Experimentally, Al2GaN3 (alloy, P63mc) has a band gap of 4.87 eV (film, optical transmittance and reflectance).
Q: What does PBEsol+D3 give for Al₂GaN₃ [P3m1] (shear strain of +4.5% between the [11-20] and [1-100] directions)?
A: The theoretical minimum direct band gap is 2.856 eV.

Q: What does r2SCAN meta-GGA give for MnO₆RhSr₃ [C2/c]?
A: The theoretical E_g sampled on the k-grid (possibly larger than the full-zone gap, set to 0 when less than 0.1 eV) is 0.75 eV.

Task: estimate the PET-OMat-S (machine-learned potential) result for Al₂LaLuO₆ [I-42m] (under biaxial strain of +0.75% in the (001) plane).
Answer: strain energy per atom 1.103 meV atom⁻¹ and average in-plane stress (σ_xx + σ_yy)/2 (tensile > 0) 2.190 GPa

Q: What does DFT-LDA give for LaNSc₃ [Pm-3m]?
A: The V/N is 18.7 Å3/atom.

Q: What does DFT (PBE) give for Mn₂Te₄Zn [Fd-3m] (under biaxial strain of +0.8% in the (110) plane)?
A: The calculated density is 5.950 g/cm^3, the mean nearest-neighbour distance is 2.705 Å, the shortest Mn nearest-neighbour distance is 2.777 Å, the largest Mn–ligand distance in the first coordination shell is 2.788 Å and the lattice strain Δd/d_0 of the (110) planes is -0.725 %.

Task: estimate the PBE+D3(BJ) result for zinc silicon nitride (ZnSiN₂) [R3m] (under biaxial strain of +1.6% in the (0001) plane).
Answer: lowest zone-center optical phonon frequency (negative if imaginary) 166.3 1/cm

Q: What does SevenNet-l3i5 (machine-learned potential) give for Mg₂Pt [P6₂22]?
A: The C44 is 13.70 GPa, the ν_VRH is 0.380, the longitudinal wave velocity of the polycrystalline aggregate is 3.841 km s⁻¹, the transverse acoustic velocity v_T in polycrystalline form is 1.689 km s⁻¹ and the elastic Debye temperature θ_D is 212.3 K.

Q: What does DFT (PBE) give for a sheet of SnGeSb4Te8 (+1% uniaxial strain along a shortest lattice vector)?
A: The cell parameter a is 4.365 Å, the b-axis lattice constant is 7.492 Å, the mean nearest-neighbour distance is 3.023 Å, the vertical height h between the lowest and highest atoms is 10.98 Å, the shortest Sb nearest-neighbour distance is 2.984 Å and the largest Sb–ligand distance in the first coordination shell is 3.257 Å.